First-principles data

HSE06 gives CoRu8 [No. 139] (remark: doubtful: it includes the strain energy of another functional's geometry) an E_form of 0.27 eV/atom.
rev-vdW-DF2 gives HgSnS [No. 63] (P = 2 GPa) a calculated band gap Eg of 0.00 eV.
PBEsol gives AgGa6Sn [No. 38] an E_form of 0.02 eV/atom.
r²SCAN predicts that HfAu4 [No. 87] has a DOS near EF (about ±0.2 eV) of 0.248 states/eV per atom.
HSE06 gives CsRb2Au3Sb2 [No. 166] a calculated Eg (direct) of 1.685 eV and a median energy of optical transitions of 3.777 eV.
BEEF-vdW gives RbCaCl3 [P4/mbm] (remark: doubtful: it includes the strain energy of another functional's geometry) an E_form of -2.45 eV/atom.
TPSS gives MgSnN2 [No. 8] (remark: doubtful) a hole conductivity effective mass (directional harmonic mean) of 1.397 m_e.
HSE06 predicts that Ba3SiI2 [No. 71] (remark: doubtful: it includes the strain energy of another functional's geometry) has an E_form of -1.29 eV/atom.
r²SCAN gives PuIn2 [No. 65] (remark: not the ground state; doubtful: it relaxed to a cell whose proportions differ from the given one's by over 8%) a V/N of 26.0 Å3/atom.
r²SCAN predicts that Mg2Cd2HgTe5 [No. 8] has a hole conductivity effective mass (directional harmonic mean) of 0.297 m_e.
MACE-MPA-0 (machine-learned potential) gives HfFeRhIn [No. 216] a frequency of the lowest Γ-point optical mode (negative values denote imaginary frequencies) of 131.9 cm⁻¹.
SevenNet-0 (machine-learned potential) predicts that La2MnCo3P4 [No. 115] has a G_VRH of 51.89 GPa, a VRH Young's modulus of 137.5 GPa, an elastic modulus C11 of 221.3 GPa, an elastic modulus C12 of 106.9 GPa, an elastic modulus C13 of 94.72 GPa and an elastic modulus C33 of 163.3 GPa.
HSE06 gives Cr3Mg4Al4 [No. 8] a magnetic moment of 1.06 Bohr magnetons per atom.
PBEsol gives Mn4Sb2AsP [No. 164] a K0 of 102 GPa.
PBEsol predicts that Li2Sn2Se3 [No. 12] has a K0 of 25 GPa.
HSE06 gives TaAs2 [C2/m] (-1.5% uniaxial strain along [010]) a calculated band gap Eg of 0.00 eV.
PET-MAD-S 1.6 (machine-learned potential) gives Nb4Co3Ni3Cu2 [Pm] (+1.6% biaxial strain in the (001) plane, other dimensions held) a strain energy Es of 8.837 meV per atom and an average in-plane stress (tensile positive) of 6.776 GPa.
v2-sregTM gives Zn2N [No. 136] a reflectance (589 nm) of 23.22 %, an index of refraction n for 589 nm light of 2.142, an absorption index k at 589 nm of 1.135, an index of refraction n for 193 nm light of 1.825 and an absorption index k at 193 nm of 1.786.
MACE-MPA-0 (machine-learned potential) predicts that La2Cu2AlInGa4 [No. 25] (biaxially strained by -1.5% in the (100) plane) has a strain energy Es of 4.115 meV per atom and an average in-plane stress (tensile positive) of -2.226 GPa.
LDA predicts that TaMoRuRh5 [Pmm2] (remark: doubtful: it includes the strain energy of another functional's geometry) has an E_form of -0.37 eV/atom.
PET-OMat-S (machine-learned potential) predicts that CoRh3Bi4S4 [No. 146] has a G_VRH of 56.19 GPa, a VRH Young's modulus of 143.6 GPa, an elastic modulus C11 of 180.3 GPa, an elastic modulus C12 of 69.90 GPa, an elastic modulus C13 of 73.63 GPa and an elastic modulus C33 of 173.8 GPa.
r²SCAN gives TiPdNiAl [No. 187] (biaxially strained by +2% in the (10-10) plane) a V/N of 14.8 Å3/atom.
r²SCAN gives hexagonal close-packed Ni ([0001], [1-100] shear strain component = +2.25%) a DOS near EF (about ±0.2 eV) of 1.514 states/eV per atom, an average Fermi velocity of 2.699 10⁵ m/s, a spin polarization near the Fermi level of -80.69 %, a largest local spin magnetic moment μ_spin of 0.720 μ_B, a strain energy Es of 0.979 meV per atom and a shear stress τ of 1.280 GPa. Experimentally, unstrained Ni (Fm-3m) has an ordered moment of 0.62 μB (for Ni, neutron scattering).
PET-OMAD-S (machine-learned potential) gives CdAl2Te4 [No. 111] an elastic modulus C44 of 17.98 GPa, a νH of 0.290, a longitudinal acoustic velocity (polycrystalline average) of 3.205 km s⁻¹, a transverse elastic wave velocity in the polycrystal of 1.742 km s⁻¹ and a Debye temperature from elastic constants of 182.9 K.
HSE06+D3 predicts that Ga2SeS [No. 8] (-3% strain along [100], no Poisson relaxation) has an average nearest-neighbor distance of 2.372 angstrom, a minimum distance from S to its nearest neighbors of 2.344 angstrom and a distance from S to its farthest first-shell neighbor of 2.362 angstrom.
r2SCAN+D3(BJ)-ATM gives NbWPtCu [No. 25] (P = 16 GPa) a calculated band gap Eg of 0.00 eV.
mTASK predicts that C8H8Fe2N8O4S2 [No. 2] (remark: doubtful: a label or description may not fit the structure that was computed) has a calculated Eg (direct) of 1.793 eV.
HSE06 gives tetragonal SrSi2 an E_form of -0.34 eV/atom. Experiment gives it a formation enthalpy of -120.9 kJ/mol (298 K, Knudsen effusion mass spectrometry and weight loss).
PBEsol gives KLi2LaCl6 [R3] a V/N of 24.3 Å3/atom.
r²SCAN predicts that FeRu3 [No. 139] has a V/N of 13.2 Å3/atom.
PBEsol gives CrPt4 [No. 2] (biaxially strained by -2.4% in the (100) plane) a unit cell dimension a of 3.767 angstrom, a b-axis lattice constant of 4.742 angstrom, a lattice parameter c of 4.710 angstrom, a density of 19.55 g cm⁻³, an average nearest-neighbor distance of 2.647 angstrom and a minimum distance from Pt to its nearest neighbors of 2.646 angstrom.
MACE-MPA-0 (machine-learned potential) predicts that Cd3PrBi2 [No. 164] has a K0 of 45 GPa.